DFT results

In$_6$TeO$_{12}$ (R$\bar{3}$) was studied in DFT-PBEsol, where its volume equals 12.4 Å3/atom.
Hf$_6$O (P$\bar{3}$1m) was studied in CHGNet 0.3.0 (machine-learned potential), where its volume equals 19.6 Å3/atom.
Within rev-vdW-DF2, HfSSe (P3m1) (uniaxial [1$\bar{1}$00] strain of +1.5%) is found to have a volume of 23.4 Å3/atom.
In$_2$GaAs$_3$ (I$\bar{4}$m2) was studied in PBE+D3(BJ), where its volume equals 26.6 Å3/atom.
Within GFN1-xTB (tight binding), rock salt indium(III) nitride is found to have a volume of 14.3 Å3/atom. When InN (P63mc) is measured, the volume is 15.39 Å³/atom (diffraction).
Within DFT-PBEsol, wurtzite magnesium selenide (P6$_3$mc) is found to have a volume of 26.2 Å3/atom.
Within DFT-PBE, CuO2 (Fd-3m) is found to have a volume of 11.8 Å3/atom. Experiment gives CuO2 (Fmmm) a volume of 18.93 Å³/atom (diffraction).
Within DFT-PBEsol, HgTe (I-4m2) is found to have a volume of 34.6 Å3/atom. Measurements on HgTe (F-43m) find a volume of 33.70 Å³/atom (diffraction).
Within DFT-PBEsol, shandite-type Rh$_3$Pb$_2$S$_2$ is found to have a volume of 18.6 Å3/atom.
PbHgSSe (Pmm2) (P = 1.5 GPa) was studied in DFT-PBEsol, where its volume equals 23.9 Å3/atom.
Within MACE-MPA-0 (machine-learned potential), MgZnSc$_4$O$_8$ (F$\bar{4}$3m) is found to have a volume of 12.2 Å3/atom.
GeSi$_3$O$_8$ (C2/m) ((010) in-plane biaxial strain of +0.75%) was studied in DFT-PBE, where its volume equals 8.5 Å3/atom.
CsKSiF$_6$ (F$\bar{4}$3m) was studied in DFT-PBEsol, where its volume equals 17.3 Å3/atom.
Ca$_5$ZnO$_6$ (Amm2) was studied in rigid-ion Morse (force field), where its volume equals 15.8 Å3/atom.
rock salt vanadium monocarbide was studied in DFT-PBE, where its volume equals 9.0 Å3/atom. In the lab, VC (Fm-3m) shows a volume of 9.14 Å³/atom (diffraction).
Within DFT-PBEsol, Hf$_2$ZrSiO$_8$ (Cmmm) is found to have a volume of 11.2 Å3/atom.